Calculated properties

DFT-r2SCAN gives Zn2SnSiSb4 (I-4) a rigidity modulus of 30 GPa and a Young's modulus of 76 GPa.

DFT-r2SCAN gives NdCoSi (neodymium cobalt silicide) (P4/nmm) a volume per atom of 19.0 Å3/atom.

DFT-r2SCAN predicts that the La-Ni-Hg compound LaNiHg (Cmcm) has a magnetization M of 0.00 μB/atom.

DFT-r2SCAN gives BaO₆PbSi₂ (Cmcm) a volume per atom of 15.7 Å3/atom. Experimentally, it has a volume of 15.51 Å³/atom (296 K, diffraction).